| compound | symmetry | system | measured | theory | remark | result |
|---|---|---|---|---|---|---|
| ordered Ge$_{1.5}$Si$_{1.5}$N$_{4}$ | #174 | biaxially strained by -1.5% in the (0001) plane | - | PBE | - | electron effective mass m* 0.37 m_0 |
| YBiV$_{2}$O$_{8}$ | #82 | - | - | PBEsol | - | D$_{calc}$ 6.028 g/cm³; average nearest-neighbor distance ⟨d$_{NN}$⟩ 1.836 Å; cell length a 5.061 Å; unit cell dimension c 11.35 Å; mean distance between the bismuth site and the 8 closest atoms 2.427 Å |
| NbBi | I41md | +0.8% biaxial strain in the (001) plane | - | LDA | without LO-TO splitting | highest-frequency Γ mode without LO–TO splitting 210 cm^-1 |
| ordered TiSi$_{0.75}$Ge$_{0.25}$ | #47 | biaxially strained by -1% in the (010) plane | - | PBEsol | - | longest center-to-vertex distance in the Si coordination polyhedron 2.869 Å; strain component in the direction normal to (010) 1.298 % |
| ordered Ge$_{0.75}$Si$_{0.25}$ | #186 | - | - | PET-OMat-S (machine-learned potential) | - | formation enthalpy 0.0 eV/atom |
| In$_{4}$Te$_{2}$SeS | #156 | - | - | MACE-MPA-0+D3(BJ) (machine-learned potential) | without LO-TO splitting | highest-frequency Γ mode without LO–TO splitting 239 cm^-1 |
| zinc-blende GaSb | - | - | shear modulus 34.2 GPa (isotropic average of measured elastic constants), Young's modulus 76 GPa (cubic, 298 K), C11 88.39 GPa (single crystal, 298 K), C12 40.4 GPa (ZnS type, single crystal, adiabatic), C44 43.16 GPa (single crystal, 298 K), Poisson's ratio 0.3 (sphalerite) | PBEsol | - | Voigt–Reuss–Hill shear modulus 31.03 GPa; VRH Young's modulus 77.67 GPa; elastic stiffness constant C$_{11}$ 81.27 GPa; elastic stiffness constant C$_{12}$ 37.48 GPa; elastic stiffness constant C$_{44}$ 39.20 GPa; VRH Poisson's ratio 0.251 |
| ScSbSe$_{2}$Te | - | nanosheet, in-plane strain: +0.5%, biaxial | - | rSCAN | doubtful | ionisation energy 6.4 eV |
| Cs2AgAlBr6 | Fm-3m | - | - | PET-OMat-S (machine-learned potential) | - | cell volume per atom 33 Å^3/atom |
| β-BiI | - | biaxially strained by -0.5% in the (100) plane | BiI (C2/m): band gap 0.14 eV (ARPES on cleaved) | HSE06@PBE | - | theoretical E$_{g}$ (direct) 1.211 eV |
| TaMo$_{2}$GeSi$_{5}$ | #8 | - | - | PBEsol | - | near-Fermi-level density of states (DOS, window half-width ≈ 0.2 eV) 0.307 states/eV per atom |
| ordered Mg$_{0.25}$Zn$_{0.75}$O | #156 | - | Mg0.25Zn0.75O (alloy, wurtzite, P63mc): band gap 3.8 eV (film, 300 K, optical absorption) | PBE | - | theoretical energy band gap 1.1 eV |
| LiCo$_{3}$C | #221 | spin-unpolarized | - | LDA | doubtful: it includes the strain energy of another functional's geometry | energy relative to the ferromagnetically initialized state 13.81 meV per Co atom |
| SrAl$_{2}$ZrO$_{6}$ | #123 | at 2 gigapascals | - | PBE | - | hole effective mass (harmonic mean over directions) 0.763 m_0 |
| Li$_{2}$TaNbO$_{6}$ | #146 | biaxially strained by +1.2% in the (0001) plane | - | PBE0@PBE | - | theoretical energy band gap 6.7 eV |
| ordered Fe$_{2}$As$_{0.5}$P$_{0.5}$ | #99 | biaxially strained by -1.2% in the (001) plane | - | PBEsol | - | near-Fermi-level density of states (DOS, window half-width ≈ 0.4 eV) 0.998 states/eV per atom; largest on-site spin moment 1.801 μB; average in-plane normal stress (+ tensile, − compressive) -3.194 GPa |
| PbCdSSe | #160 | +2% [0001] uniaxial strain, lateral dimensions fixed | - | revTPSS | - | theoretical E$_{g}$ (direct) 1.044 eV |
| bcc Fe | #229 | - | bulk modulus 164 GPa (alpha (bcc), powder, 298 K, X-ray diffraction in diamond anvil cell) | PBEsol | - | bulk elastic modulus 222 GPa |
| Ni$_{3}$PdGeSi$_{3}$ | #6 | - | - | PBEsol | - | cell volume per atom 13 Å^3/atom |
| PbO | - | nanosheet | - | LDA | - | ionisation energy 5.0 eV |
| Fe2PCl | - | sheet, on the lattice of Fe2AsCl | - | PBEsol | doubtful | work function φ 5.5 eV |
| Mn2PAs | Pmn21 | +3% biaxial strain in the (001) plane, other dimensions held | - | PBEsol | - | average nearest-neighbor distance ⟨d$_{NN}$⟩ 2.313 Å; minimum first-shell distance around As 2.371 Å; longest center-to-vertex distance in the As coordination polyhedron 2.866 Å |
| InAl$_{2}$N$_{3}$ | #156 | under uniaxial strain of +1% in the [11$\bar{2}$0] direction | - | PET-OMat-S (machine-learned potential) | - | E(ε) − E(0) 0.921 meV/atom; longitudinal stress in uniaxial tension (+) or compression (−) 2.323 GPa |
| ordered Ga$_{0.75}$Al$_{0.25}$Sb | #38 | +2% [010] uniaxial strain, lateral dimensions fixed | - | PBE0@PBE | - | theoretical E$_{g}$ (direct) 1.479 eV |
| α-quartz-type GaAsO4 | P3121 | +1.6% biaxial strain in the (10-10) plane, other dimensions held | - | HSE06@PBE | - | theoretical energy band gap 5.1 eV |
| ScTaAg$_{2}$Ga$_{2}$ | #26 | - | - | PBEsol | - | theoretical energy band gap 0.0 eV |
| Sr$_{2}$Zr$_{2}$O$_{3}$Te$_{3}$ | #47 | - | - | SevenNet-0 (machine-learned potential) | without LO-TO splitting | highest-frequency Γ mode without LO–TO splitting 834 cm^-1 |
| BaCaTa2O6 | I-42m | - | - | PBEsol | - | theoretical energy band gap 0.0 eV |
| AsTe | Fm-3m | - | - | PBEsol | - | cell length a 5.850 Å; D$_{calc}$ 6.718 g/cm³; average nearest-neighbor distance ⟨d$_{NN}$⟩ 2.925 Å; minimum first-shell distance around Te 2.925 Å; longest center-to-vertex distance in the Te coordination polyhedron 2.925 Å |
| BiPb$_{2}$NbO$_{6}$ | #25 | - | - | PBE | - | electron effective mass m* 0.58 m_0 |
| LuScO$_{3}$ | #156 | - | - | PBEsol | - | elastic stiffness constant C$_{33}$ 202.4 GPa; elastic stiffness constant C$_{44}$ 93.74 GPa; VRH Poisson's ratio 0.393; polycrystalline longitudinal sound velocity 5.392 km s⁻¹; transverse wave speed c$_{T}$ in a polycrystalline solid 2.268 km s⁻¹; Debye temperature Θ$_{D}$ from the average sound velocity 337.8 K |
| wurtzite AlN | P63mc | - | shear modulus 137 GPa (ceramic, 298 K), Young's modulus 345 GPa (298 K), Poisson's ratio 0.24 (ceramic, substrate material), Vickers hardness 1225 kgf/mm² (hexagonal) | PBEsol+D3 | - | Voigt–Reuss–Hill shear modulus 118.4 GPa; VRH Young's modulus 296.9 GPa; total energy with respect to the NaCl-type structure -31.74 meV/atom; VRH Poisson's ratio 0.254; empirical Vickers hardness estimate 17.88 GPa |